First-principles data

* davemaoite (CaSiO$_{3}$) [Pm$\bar{3}$m]: PET-OMat-S+D3(BJ) (machine-learned potential) V/N 9.2 Å³/atom [lab value: CaSiO3 (P-1): volume = 13.26 Å³/atom (diffraction)]
* Ti3SiC [Pm-3m]: DFT (PBEsol) V/N 13.6 Å³/atom